Simulation summary

Within DFT-PBE, Pb2SnTiO6 [P4mm] is found to have a calculated bandgap of 1.11 eV. Within PBE0@PBE, ordered Mg₀.₂₅Zn₀.₇₅O [Pm] is found to have a calculated bandgap of 3.85 eV. Measurements on Mg0.25Zn0.75O (alloy, P63mc) find a band gap of 3.83 eV (film, optical absorption). In₃P₂As [I4̄m2] was studied in DFT-PBE (remark: doubtful: the gap is so narrow that the bands may be crossed or inverted), where its calculated bandgap equals 0.11 eV. Within TPSS, ScTaO4 [Pc] (at 3 GPa) is found to have a calculated bandgap of 3.20 eV. Within DFT-r2SCAN, In₃Cu₅O₄ [Cm] (6 GPa) is found to have a calculated bandgap of 0.00 eV. NaLiNb₂O₆ [R3] was studied in DFT-PBE, where its calculated bandgap equals 4.02 eV. Within HSE06@PBE, Cd4SeTe3 [Pm] is found to have a calculated bandgap of 1.22 eV. NaSn₂As₂ [R3̄m] was studied in DFT (LDA), where its calculated bandgap equals 0.00 eV. Measurements on it find a band gap of 0 eV (metallic, no gap). Within WC, CoNiSi4 [P4/mmm] (-4.5% biaxial strain in the (001) plane) is found to have a calculated bandgap of 0.00 eV. PbSnSTe [Pmm2] ((001) plane strained biaxially by +3%) was studied in mBJ, where its calculated bandgap equals 0.42 eV. Within revTPSS, lead zirconate titanate 50/50 [Amm2] (15 GPa) is found to have a calculated bandgap of 2.18 eV. Pb2HfTiO6 [P21/c] was studied in DFT-PBEsol, where its calculated bandgap equals 1.36 eV. MgZnGa₄O₈ [F4̄3m] (cell parameters taken from MgZnAl₄O₈) was studied in PW91, where its calculated bandgap equals 3.37 eV. When unstrained Zn0.5Mg0.5Ga2O4 (alloy, spinel, Fd-3m) is measured, the optical gap is 4.75 eV (single crystal, pseudo-direct, optical absorption). GaAl3PAs3 [Pm] (on the lattice of InAl3PAs3) was studied in mBJ, where its calculated bandgap equals 1.87 eV. Within DFT-PBE, Li₅AgCl₆ [P3̄m1] (-3% [11̄00] uniaxial strain) is found to have a calculated bandgap of 3.33 eV. Within DFT-PBE, antiperovskite ZnCNi₃ ((001) in-plane biaxial strain of +3%, no out-of-plane cell relaxation) is found to have a calculated bandgap of 0.00 eV. L12 Pt₃Sn [Pm3̄m] (4 GPa) was studied in LDA (VWN), where its calculated bandgap equals 0.00 eV. lithium niobite (LiNbO₂) (3 GPa) was studied in HSE06@PBE, where its calculated bandgap equals 2.43 eV. La₂ScAlO₆ [P4/mmm] was studied in HSE03, where its calculated bandgap equals 4.08 eV. Within PBE+D3(BJ), Mn2Sb2Te5 [P-3m1] (-0.75% uniaxial strain along [11-20]) is found to have a calculated bandgap of 0.00 eV. ordered Sn₀.₅Ge₀.₅O₂ [Cmmm] was studied in GW (G₀W₀@PBE), where its calculated bandgap equals 2.26 eV. Within GW (G₀W₀@PBE), smithsonite (zinc(II) carbonate) is found to have a calculated bandgap of 5.95 eV. Within PBE0@PBE, CdZn2Se3 [P63mc] (on the lattice of CdZn2S3) is found to have a calculated bandgap of 2.99 eV. Within DFT-r2SCAN, VTa₂NbN₄ [P3m1] (6 GPa) is found to have a calculated bandgap of 0.00 eV. Within GW (G₀W₀@PBE), ordered W₀.₅Mo₀.₅Te₂ [P6̄m2] ((0001) plane strained biaxially by +0.8%) is found to have a calculated bandgap of 1.00 eV. Within DFT-HSE06, Ge₅Si₇ [P3m1] is found to have a calculated bandgap of 0.82 eV. Within BLYP, Cu₂InGaTe₄ [I4̄] is found to have a calculated bandgap of 0.23 eV. Measurements on Cu2InGaTe4 (alloy, I-42d) find a band gap of 1.27 eV (film, optical absorption). Within PBE0@PBE, Ge3SiO8 [P2] (+1% biaxial strain in the (001) plane, other dimensions held) is found to have a calculated bandgap of 4.97 eV. Within HSE06@PBE, ordered CdI₁.₅Cl₀.₅ [R3̄m] ((0001) plane strained biaxially by +0.8%) is found to have a calculated bandgap of 2.72 eV. Within DFT-PBEsol, CaMgZn₄As₄ [P2/m] ((001) in-plane biaxial strain of -3.6%, no out-of-plane cell relaxation) is found to have a calculated bandgap of 0.00 eV. Within DFT-PBEsol, HfZr2Ni3 [Amm2] is found to have a calculated bandgap of 0.00 eV. SnPbSi₁₄ [P4̄2m] was studied in PBE0, where its calculated bandgap equals 1.13 eV.